Computed values

vanadium dioxyfluoride (VO2F) (space group Cmm2) was studied in r2SCAN+U, where its energy of formation equals -2.4 eV/atom.
SnSi2O6 (space group C2/c) was studied in r²SCAN, where its electronic permittivity equals 2.90, its lowest optical vibration at Γ equals 126 cm⁻¹ and its highest vibration at Γ, with the longitudinal shift equals 1210 cm⁻¹.
The (111) surface of Si2(CN2)N2 (space group Aea2) was studied in r²SCAN (remark: may be polar), where its surface energy equals 1.7 J/m2.
Within r2SCANh, Ti3Mg2O8 (space group P63mc) is found to have a computed least direct gap of 4.22 eV, a density of 3.79 g/cm³ and an energy above competing phases of 50 meV/atom.
AlScMg12Li2O16 (space group Pmmm) was studied in r2SCAN+rVV10, where its bulk modulus equals 164 GPa.
Within HSE, ZnBe2Te3 (space group I-4m2) is found to have a computed least direct gap of 2.73 eV.
Ca3SnTe4 (space group Pm-3m) was studied in r2SCAN+rVV10, where its bulk modulus equals 44 GPa.
Zr3Ni2CuSn3 (space group P3m1) was studied in r²SCAN, where its net moment equals 0.0 μB/atom.
Within r2SCAN+rVV10, CuNaKAsO4 (space group I-4) is found to have a net moment of 0.0 μB/atom.
Within r2SCAN+U, 2H-CuAlO2 (space group P63/mmc) is found to have a bulk modulus of 185 GPa. Experimentally, CuAlO2 (R-3m) has a bulk modulus of 200 GPa (high-pressure X-ray diffraction).
Y2PoO2 (space group I4/mmm) (temperature: 300) was studied in Boltzmann equation in PET-MAD, on a structure that the potential relaxed and DFT didn't, where its mean lattice thermal conductivity at 300 K by the Boltzmann equation in a learned potential equals 10.90 W/(m K), its lattice thermal conductivity in its best direction at 300 K by the Boltzmann equation in a learned potential equals 13.91 W/(m K), its lattice thermal conductivity in its worst direction at 300 K by the Boltzmann equation in a learned potential equals 4.88 W/(m K), its ratio of the best direction's lattice thermal conductivity to the worst's at 300 K by the Boltzmann equation in a learned potential equals 2.85, its mean lattice thermal conductivity with one isotope of each element at 300 K by the Boltzmann equation in a learned potential equals 10.91 W/(m K) and its mean width of the phonons, as a share of their frequency, at 300 K by the Boltzmann equation in a learned potential equals 1.30 %.
Within HSE, PbDyBi3Si3O13 (space group P3) (remark: 4f levels left out) is found to have a computed band gap of 5.0 eV.
TaSc2RbO6 (space group R-3) was studied in PBE0, where its energy of formation equals -3.2 eV/atom.
double perovskite MoMgBa2O6 was studied in r2SCAN+U, where its energy of formation equals -2.9 eV/atom.
Within r²SCAN, Cu3NaO4 (space group Pm-3n) is found to have a shear modulus of 55 GPa and a Young's modulus of 150 GPa.
Y5Gd3O12 (space group P1) was studied in r²SCAN (remark: the magnetic order is undecided), where its largest atomic moment equals 6.85 μB, its magnetisation equals 0.27 T and its lead of parallel spins over the best other order equals -2 meV per magnetic atom.